Calculations on BaMnO$_{3}$ (P6$_{3}$mc) with PBE+D3 (remark: without LO-TO splitting) yield a top zone-centre optical mode of 653 cm^-1. Experimentally, it has a highest zone-centre phonon of 660 cm⁻¹ (single crystal, 295 K, Raman).